Computed values

PET-OMat-S (machine-learned potential) gives Nb3MoO8 (Cmmm, No. 65) a bulk modulus B0 of 195 GPa. r²SCAN gives α-quartz GeO2 (P3121) a bulk modulus B0 of 41 GPa. As measured, GeO2 (P3121) has a bulk modulus of 39.1 GPa (α-quartz). LDA gives barium metatitanate (Pm-3m, No. 221) (in the BaSnO3 lattice) a bulk modulus B0 of 113 GPa. Experiment gives unstrained BaTiO3 (cubic perovskite, Pm-3m) a bulk modulus of 200 GPa. EAM (force field) predicts that ZrTa (Pm-3m, No. 221) has a bulk modulus B0 of 149 GPa. MACE-MPA-0 (machine-learned potential) predicts that CaCuNiP2 (I-4m2, No. 119) has a bulk modulus B0 of 88 GPa. PET-OMat-S (machine-learned potential) predicts that Mn3S4 (Fd-3m) (remark: not the ground state) has a bulk modulus B0 of 22 GPa. MACE-MPA-0+D3(BJ) (machine-learned potential) predicts that LiCaHSnO4 (P21, No. 4) has a bulk modulus B0 of 73 GPa. PBEsol gives In2GaAs3 (P3m1, No. 156) a bulk modulus B0 of 59 GPa. LDA predicts that YHg (Pm-3m, No. 221) has a bulk modulus B0 of 84 GPa. PBE predicts that ordered In0.8Ga0.2As (I-4m2, No. 119) has a bulk modulus B0 of 50 GPa. PET-OMAD-S (machine-learned potential) predicts that fluorite-type gold dialuminide has a bulk modulus B0 of 102 GPa. optB88-vdW predicts that monoclinic indium(II) selenide (C2/m, No. 12) has a bulk modulus B0 of 26 GPa. Measurements on InSe (C2/m) find a bulk modulus of 44 GPa (equation-of-state fit). MACE-MPA-0 (machine-learned potential) predicts that ordered Ge0.1Sn0.9 (R3m, No. 160) has a bulk modulus B0 of 37 GPa. GFN1-xTB (tight binding) predicts that InGa5As6 (R3, No. 146) has a bulk modulus B0 of 59 GPa. GFN1-xTB (tight binding) gives ordered Sn0.125Si0.875 (Pm, No. 6) a bulk modulus B0 of 81 GPa. PBE+D3(BJ) predicts that 1T-titanium(IV) selenide has a bulk modulus B0 of 44 GPa.